At the DFT (r2SCAN) level, Zn2Mg2Ba (space group I4/mmm) shows a 300 K lattice-scattering resistivity in the basal plane of 21.80 μΩ·cm, a c-axis resistivity due to electron-phonon scattering at 300 K of 26.91 μΩ·cm, a dimensionless electron–phonon coupling λ_el-ph of 0.544 and an average distance an electron travels between collisions at 300 K of 5.648 nm.
According to DFT-PBEsol, Cd2MgBeTe4 (space group P-42m) has a static dielectric constant of 10.2.
At the DFT (r2SCAN) level, Ru2LiB2 (space group P4/mbm) shows an enthalpy of formation of -0.36 eV per atom.
At the DFT (r2SCAN) level, CdMg3SSeTe2 (space group Cm) shows an average electron effective mass of 0.23 m₀.
At the DFT-PBEsol level, MgY2Zn (space group P4/mmm) shows an electron-phonon resistivity at 300 K of 85.5 μΩ·cm.
According to DFT (r2SCAN), Al4RhLaSi2 (space group P4/mmm) has a cell volume per atom of 18.1 Å^3/atom.
According to DFT-PBEsol, NiCs2F5 (space group P4/mmm) has a polycrystalline transverse sound velocity of 1.841 km/s and a Debye temperature from elastic wave velocities of 223.1 K.
At the DFT-PBEsol level, PdSrBr6 (space group R-3) shows an average electron effective mass of 1.60 m₀.
According to DFT-PBEsol, BaCu2S2 (space group I41/amd) has a cell volume per atom of 24.0 Å^3/atom. In experiments on BaCu2S2 (Pnma), the volume is 19.51 Å³/atom (diffraction).
At the DFT-PBEsol level, ZnPdRuY2 (space group Imm2) (on the lattice of Y2RuNiZn) (remark: without LO-TO splitting) shows a maximum zone-center phonon frequency (no LO-TO splitting) of 262 cm^-1.
At the DFT (r2SCAN) level, Rb2MgSiSe4 (space group I-42m) shows a reciprocal of the direction-averaged inverse hole effective mass of 1.451 m₀.
According to PET-OMat-S (machine-learned potential), AuCu4Sn (space group F-43m) has a Hill shear modulus of 31.28 GPa, a Hill-averaged Young's modulus of 86.01 GPa, a stiffness matrix element C11 of 148.9 GPa, a stiffness matrix element C12 of 97.59 GPa, a stiffness matrix element C44 of 35.73 GPa and a ν_H of 0.375.
At the OFR2 level, HfRuCoZn (space group F-43m) shows a DOS within ~0.2 eV of E_F of 0.928 states/eV per atom and an average band velocity magnitude at E_F of 3.007 10⁵ m/s.
At the optB88-vdW level, SnZr2 (space group P6_3/mmc) (remark: doubtful) shows a DOS within ~0.2 eV of E_F of 0.419 states/eV per atom.
According to rev-vdW-DF2, TaWSe2Te2 (space group P3m1) has an enthalpy of formation of -0.37 eV per atom.
At the M06-SX level, Au2Ag2TeSe (space group Cmm2) (remark: doubtful: it includes the strain energy of another functional's geometry) shows a mixing energy relative to Ag4TeSe and Au4TeSe in the P4mm structure of -36.52 meV atom⁻¹.
At the BEEF-vdW level, GaScN2 (space group C2/m) shows a calculated minimum vertical band gap of 1.187 eV.
According to CAM-B3LYP, K4Li4Te3Se (space group Pm) (remark: doubtful: it includes the strain energy of another functional's geometry) has a mixing energy relative to KLiTe and KLiSe in the Pnma structure of 10.05 meV atom⁻¹.
According to DFT-PBEsol, InZn2AgSe4 (space group I-42m) (-4.5% biaxial strain in the (001) plane) has a cell volume per atom of 23.8 Å^3/atom.
According to HISS, MgS (space group R3m) has a calculated minimum vertical band gap of 5.134 eV.
According to DFT-PBEsol, Zn6CdS7 (space group R3m) (+5.4% shear strain between [11-20] and [0001]) has a lowest zone-center optical phonon frequency (negative if imaginary) of 30.14 cm^-1.
At the DFT-PBEsol level, SnTi2Se6 (space group P-3m1) (remark: doubtful: it includes the strain energy of another functional's geometry) shows an enthalpy of formation of -0.84 eV per atom.
At the DFT (r2SCAN) level, In4SnS3 (space group I4/mmm) (on the lattice of In4GeS3) shows a ⟨d_NN⟩ of 2.771 Å and a Sn-site bond length averaged over the 6 nearest neighbours of 2.836 Å.
At the DD-RSH-CAM+SOC level, Cu4La4O4SSe3 (space group P4mm) shows a calculated minimum vertical band gap of 3.180 eV.
At the DFT-PBEsol level, MgCdHgTe3 (space group Imm2) shows a maximum phonon frequency at Γ (simulation cell) of 257.4 cm^-1.
At the hybrid DFT (HSE06) level, NaLi2BrI2 (space group I4/mmm) (at 2 GPa) shows a cell volume per atom of 24.9 Å^3/atom.
At the MACE-MPA-0 (machine-learned potential) level, Fe6BSi2 (space group P-62m) shows a cell volume per atom of 10.4 Å^3/atom.
At the DFT (r2SCAN) level, Ge2SnS2Se (space group P3m1) (remark: doubtful: it relaxed to a cell whose proportions differ from the given one's by over 8%) shows a static dielectric constant of 34.0.
According to PET-OMat-S (machine-learned potential), half-Heusler BiRhHf (remark: without LO-TO splitting) has a maximum zone-center phonon frequency (no LO-TO splitting) of 176 cm^-1.
According to hybrid DFT (HSE06), Ga5AlP2As4 (space group R3) (+3.6% uniaxial strain along [1-100]) has a calculated band gap of 1.29 eV.
At the r2SCAN+D3(BJ) level, Bi3SbS4Br4 (space group P1) (+1.2% biaxial strain in the (100) plane) shows an a-axis length of 6.306 Å, a length of lattice vector b of 7.405 Å, a cell length c of 8.076 Å, a volumetric mass density of 5.860 g cm⁻³, a ⟨d_NN⟩ of 2.707 Å and a shortest center-to-vertex distance in the Sb coordination polyhedron of 2.473 Å.
According to hybrid DFT (HSE06), Ru3W2Ta4 (space group P-3m1) has a calculated band gap of 0.00 eV.